formula	symmetry	case	theory	result	lab value
triclinic PSOF7	P1	-	r2SCAN+D4	formation energy -2.32 eV/atom	-
trigonal KLiGeF6	P-31c	-	HSEsol	calculated band gap 9.00 eV	-
orthorhombic La3Fe2Ni13	Cmmm	-	r2SCAN	formation energy -0.21 eV/atom	-
hexagonal quicksilver	P6/mmm	NM calculation	r2SCAN	volume 26.4 Å³/atom	Hg (P21/c): volume = 45.13 Å³/atom (diffraction)
orthorhombic RbZnGaF6	Imma	NM calculation	r2SCAN+U	volume 14.9 Å³/atom	-
tetragonal BaSrRu2O6	P4/mmm	-	r2SCAN	density 6.89 g/cm³; energy above competing phases 28 meV/atom; states at Fermi level 0.24 per eV per atom	-
orthorhombic silver monoiodide	Cmcm	-	r2SCAN+rVV10	formation energy -0.18 eV/atom	AgI (phase not stated): formation enthalpy = -61.8 kJ/mol, or -0.32 eV/atom (298 K)
cubic Ni2MnIn	Fm-3m	-	r2SCAN	magnetic moment 1.21 μB/atom	saturation moment per atom = 1.1 μB (powder, ground-state spontaneous magnetisation)
monoclinic antimonic oxide	Cc	-	PBEsol	volume 16.7 Å³/atom	Sb2O5 (C2/c): volume = 11.37 Å³/atom (diffraction)
orthorhombic Cr3F7	Cmcm	-	r2SCAN+U	largest atomic moment 2.95 μB; magnetisation 0.00 T; lead of parallel spins over the best other order -42 meV per magnetic atom	-
zincblende zinc monosulfide	-	-	PBE	magnetic moment 0.00 μB/atom	-
cubic ScOs2Ga	Fm-3m	-	PBE	volume 15.4 Å³/atom	-